DFT results

Within PET-OMat-S (machine-learned potential), a neutral Zn self-interstitial in Sr<sub>2</sub>ZnGa<sub>4</sub>Ge<sub>3</sub> [P-4m2, no. 115] (40-atom host supercell, chemical potentials taken from the elemental phases) is found to have a formation energy of 1.63 eV.

the Ba<sub>2</sub>Au<sub>2</sub>Sn(100) surface [Immm, no. 71] (7.1 Å thin film) was studied in HSEsol, where its theoretical band gap equals 0.00 eV.

Within GGA-PBEsol, the neutral In vacancy (site 1 of 3) in Ca<sub>2</sub>AgIn<sub>8</sub> [P4/mmm, no. 123] (33 atoms per supercell) is found to have a density of states within about 0.4 eV of the Fermi level of 0.419 states/eV per atom.

Within GGA-PBEsol, a (110)-oriented slab of dimanganese arsenide (approximately 8 Å thick, with Cu on the outermost Mn sites) (remark: doubtful) is found to have a net magnetic moment of 0.15 μB/atom.

Within r²SCAN+SOC, the Ag<sub>3</sub>Cu<sub>7</sub>(110) surface [P4mm, no. 99] (3.9 Å thin film) (remark: doubtful: it includes the strain energy of another functional's geometry) is found to have a surface energy of 1.38 J/m2.

Within DFT-LDA, a neutral Hf vacancy (site 4 of 4) in Hf4NbCN4 [R3m] (30-atom cell, from the pure elements) (remark: doubtful: it includes the strain energy of another functional's geometry) is found to have a formation energy of 3.18 eV.

An O dopant on a P site in LaNiP [P6<sub>3</sub>/mmc, no. 194] (1 in every 12 substituted) was studied in r²SCAN+rVV10, where its substitution energy equals 0.15 eV.

Within r²SCAN+D3(BJ), Ta<sub>2</sub>Mo<sub>3</sub>S<sub>5</sub>Se<sub>5</sub> [Cm, no. 8] is found to have a formation energy of -0.98 eV/atom.

Within r2SCAN meta-GGA, YSn2 [Fddd] is found to have a density of states within about 0.4 eV of the Fermi level of 0.449 states/eV per atom.

hexagonal K3Bi [P63/mmc] was studied in GGA-PBEsol, where its volume equals 44.1 Å³/atom. In the lab, K3Bi (P63/mmc) shows a volume of 45.17 Å³/atom (diffraction).

Within HSE06 hybrid DFT, the lanthanum yttrium oxide(10-11) surface [P6/mmm, no. 191] (16.2 Å thin film) is found to have a theoretical band gap of 3.41 eV.

A Br dopant on a Se site (site 4 of 6) in BiSb<sub>3</sub>Se<sub>6</sub> [P2<sub>1</sub>/m, no. 11] (1 in every 24 substituted) was studied in PET-OMAD-S (machine-learned potential), where its substitution energy equals -0.36 eV.

NpAl4 [Imma] was studied in SOGGA (remark: not the ground state), where its net magnetic moment equals 0.81 μB/atom.

Within vdW-DF-cx, a (110)-oriented slab of ZrAu<sub>2</sub> (approximately 10 Å thick, with Cd on the outermost Au sites) is found to have a work function of 4.24 eV.

Within HSE06 hybrid DFT, AuInTe<sub>2</sub> [I-42m, no. 121] is found to have a lattice constant a of 6.305 Å, a lattice constant c of 14.30 Å, a density of 6.623 g/cm³, a mean distance to the nearest neighbour of 2.650 Å and a shortest distance between two atoms of 2.583 Å.

The neutral Al vacancy (site 1 of 2) in PdAl<sub>3</sub> [Pnma, no. 62] (32 atoms per supercell) was studied in HSE06 hybrid DFT, where its density of states within about 0.4 eV of the Fermi level equals 0.252 states/eV per atom.

hexagonal tungsten disilicide was studied in r2SCAN meta-GGA, where its theoretical gap between filled and empty levels equals 0.131 eV.

Within PBE0, K<sub>2</sub>P<sub>3</sub> [Fmmm, no. 69] is found to have a theoretical widest gap near the Fermi level of 2.005 eV and a theoretical gap between filled and empty levels of 2.005 eV.

V substituting for Ge (site 2 of 2) in SnGe3O8 [C2/m] (1 in 9) was studied in r2SCAN meta-GGA, where its theoretical widest gap near the Fermi level equals 1.185 eV and its theoretical gap between filled and empty levels equals 1.185 eV.

Within optPBE-vdW, the (10-10) surface of Zr6GaBi2 [P-62m] (13.3 Å film) is found to have a theoretical band gap of 0.00 eV.

Within GGA-PBEsol, the neutral In vacancy in Nb<sub>4</sub>InC<sub>2</sub>O [P-6m2, no. 187] (32 atoms per supercell) is found to have a density of states within about 0.4 eV of the Fermi level of 0.424 states/eV per atom.

Within GGA-PBEsol, a neutral Hg vacancy in MgHgS2 [I-42d] (40-atom cell) (remark: doubtful: the moment doesn't fit the electron count, so bands are partly filled on this k-mesh) is found to have a net spin moment of the cell of 1.527 μB and a largest spin moment on one atom of 0.163 μB.

A neutral Sr vacancy (11-fold site) in Sr2Mg2Sb3 [P-1] (28-atom cell, from the pure elements) was studied in MS0 (remark: doubtful: it includes the strain energy of another functional's geometry), where its formation energy equals 4.12 eV.

Within GGA-PBEsol, the neutral S vacancy in neptunium monosulfide [Fm-3m, no. 225] (32 atoms per supercell) is found to have a density of states within about 0.4 eV of the Fermi level of 2.851 states/eV per atom, a spin polarisation near the Fermi level of 75.95 %, a net spin moment of the cell of 61.84 μB and a largest spin moment on one atom of 3.335 μB.

Within PET-OMat-S (machine-learned potential), the RhCo<sub>3</sub>(311) surface [Pm-3m, no. 221] (6.5 Å thin film) is found to have a surface energy of 2.33 J/m2.

NbCo<sub>2</sub>Al<sub>3</sub> [P4/mmm, no. 123] was studied in r2SCAN meta-GGA, where its density of states within about 0.2 eV of the Fermi level equals 0.496 states/eV per atom.

The neutral Si vacancy (site 3 of 3) in Ca<sub>2</sub>Ni<sub>3</sub>ZnSi<sub>4</sub> [P-4m2, no. 115] (30 atoms per supercell) was studied in GGA-PBEsol, where its density of states within about 0.4 eV of the Fermi level equals 0.476 states/eV per atom.

A (001) film of NaSbS2 (about 11 Å thick, with Tl for the outermost Na) was studied in r2SCAN meta-GGA, where its electron affinity equals 3.81 eV.

Within MS0, the neutral Tl vacancy in TlCdZrF<sub>7</sub> [Cmcm, no. 63] (40 atoms per supercell) is found to have a net spin moment of the cell of 0.999 μB and a largest spin moment on one atom of 0.477 μB.

The (11-20) surface of RbCaCl3 [R3c] (11.3 Å film) was studied in GGA-PBEsol, where its ionization energy equals 7.08 eV.

O substituting for S in 1T-TaS2 [P-3m1] (25% O) was studied in rVV10, where its density of states within about 0.4 eV of the Fermi level equals 0.590 states/eV per atom.

the Mo<sub>3</sub>N<sub>2</sub>(10-11) surface [R-3m, no. 166] (9.8 Å thin film) was studied in mBEEF, where its density of states within about 0.2 eV of the Fermi level equals 0.562 states/eV per atom.